intermetallic TiCo₄Cu [F4̄3m, cubic], lattice parameters set to TiCo₄Pt values / mBEEF (remark: doubtful) / total magnetic moment per atom 0.85 Bohr magnetons per atom
NbSeSH [R3m, rhombohedral], -1.5% uniaxial strain parallel to [112̄0] / LDA / theoretical Eg^dir 1.971 eV
titanium molybdenum rhenium selenide (TiMoReSe₆) [Cm, monoclinic], lattice parameters set to TiMoReS₆ values / r2SCAN+rVV10 / mean nearest-neighbour distance 2.478 Å / Se-site bond length averaged over the 3 nearest neighbours 2.486 Å
Cu2SnS2Te [Imm2] / r²SCAN / E_form -0.32 eV atom⁻¹
intermetallic Mg₃HfTi₂Ag₆ [Cmmm, orthorhombic], -1% uniaxial strain parallel to [100] / PBEsol / total magnetic moment per atom 0.16 Bohr magnetons per atom
cadmium mercury zinc telluride (CdHg₃Zn₃Te₇) [R3m, rhombohedral] / PBEsol / reflectance at 589 nm 37.70 % / refractive index at a wavelength of 589 nm 3.630 / extinction coefficient k at 589 nm 1.368 / refractive index at a wavelength of 193 nm 1.206 / extinction coefficient k at 193 nm 2.300
Hf2Ir3Ni3 [Pmmm], +1.5% biaxial strain in the (010) plane / PBEsol / near-Fermi-level density of states (DOS, window half-width ≈ 0.2 eV) 0.873 states/eV per atom / energy relative to the unstrained structure 6.959 meV/atom / half-trace of the in-plane stress tensor (compression negative) 5.218 GPa
intermetallic CsKMgPb [Ama2, orthorhombic] / PBEsol+D3 (remark: doubtful: it includes the strain energy of another functional's geometry) / ΔE relative to P21/m 6.92 meV/atom
intermetallic Mn₂Fe₂Ni₃ [R3m, rhombohedral] / MEAM (force field) / C44 45.41 GPa / ν (Hill average) 0.345 / polycrystalline longitudinal sound velocity 5.463 km s⁻¹ / polycrystalline shear wave velocity 2.659 km s⁻¹ / ΘD (elastic) 392.7 K
strontium rhodium cadmium nitride (Sr₂RhCdN) [P4/mmm, tetragonal], -1% uniaxial strain parallel to [001] / r²SCAN / V/N 22.8 Å3/atom
intermetallic Ti₃WCu₃ [R3m, rhombohedral] / PBEsol / E_form 0.14 eV atom⁻¹
lithium cadmium iodide (LiCdI₃) [C2/m, monoclinic], -0.8% uniaxial strain parallel to [100] / HSE06+D3 / theoretical Eg^dir 3.619 eV
nickel phosphide (Ni₃P) [I4̄, tetragonal] / r²SCAN / V/N 10.6 Å3/atom; vs measured: volume 10.98 Å³/atom (diffraction)
gold silver phosphide (Au₅AgP) [P4/mmm, tetragonal] / r²SCAN / near-Fermi-level density of states (DOS, window half-width ≈ 0.2 eV) 0.308 states/eV per atom
MgNiGa5 [P4/mmm] / r²SCAN / C33 111.3 GPa / C44 3.46 GPa / ν (Hill average) 0.421
indium gallium aluminum phosphide (InGaAl₃P₅) [R3m, rhombohedral], +2.4% biaxial strain parallel to (0001) / GFN1-xTB (tight binding) / energy relative to the unstrained structure 10.79 meV/atom / half-trace of the in-plane stress tensor (compression negative) 3.091 GPa
ordered VS₁.₅Se₀.₅ [P3m1, trigonal], lattice parameters set to Cr₂S₃Se values / LDA (VWN) / near-Fermi-level density of states (DOS, window half-width ≈ 0.2 eV) 0.970 states/eV per atom / max. atomic spin moment ms 0.000 Bohr magnetons
rubidium magnesium mercury fluoride (Rb₂MgHgF₆) [Fm3̄m, cubic] / vdW-DF-cx / G_VRH 26.11 GPa / E_Hill 68.33 GPa / C11 111.6 GPa / C12 33.52 GPa / C44 19.83 GPa
NaHCl₂ [Pnnm, orthorhombic], uniaxially strained by +4.5% along [010], zero transverse strain / HSE06 / mean nearest-neighbour distance 1.882 Å / smallest first-neighbour distance of chlorine 1.552 Å / d_max from Cl to its first coordination shell 1.552 Å
intermetallic WCo₂ [C2/m, monoclinic] / PBEsol / W-site bond length averaged over the 12 nearest neighbours 2.572 Å
In2Ga2P3As [Pm], +0.75% biaxial strain in the (001) plane / r²SCAN / electron effective mass m* 0.08 m_e
PbSnZnSe3 [P21/m] / SOGGA / electron effective mass m* 0.23 m_e
C₃H₅N₅ [P2₁/c, monoclinic], pressurized to 1 GPa / HSE06+D3(BJ) / theoretical Eg^dir 4.974 eV
ordered Sr₀.₅Ca₀.₅Se₂ [C2/m, monoclinic] / r²SCAN / near-Fermi-level density of states (DOS, window half-width ≈ 0.4 eV) 0.337 states/eV per atom
Cr2TiNbN4 [Cm] / vdW-DF-cx (remark: doubtful: it includes the strain energy of another functional's geometry) / E_form -1.30 eV atom⁻¹
MgLi₂Cl₂Br₂ [Cmmm, orthorhombic] / PBEsol / bulk elastic modulus 25 GPa
Hf₂CN₄ [P3̄m1, trigonal], +2% biaxial strain parallel to (0001) / LDA / energy relative to the unstrained structure 8.792 meV/atom / half-trace of the in-plane stress tensor (compression negative) 6.283 GPa
cesium indium bismuth iodide (Cs₂InBiI₆) [R3, rhombohedral] / HSE06 / theoretical band gap Eg 0.79 eV
ordered CdSe₀.₂Te₀.₈ [I4̄, tetragonal] / MACE-MPA-0 (machine-learned potential) (remark: without LO-TO splitting) / highest phonon wavenumber at q = 0 (without LO–TO splitting) 158 cm^-1
Mn₂MgGeO₆ [R3, rhombohedral] / PBEsol / total magnetic moment per atom 0.20 Bohr magnetons per atom
InGa7Se5S3 [P3m1], at 3 GPa / r2SCAN+D3(BJ) / electron effective mass m* 0.52 m_e
SrRu2Ge2 [I4/mmm] / r²SCAN / V/N 19.3 Å3/atom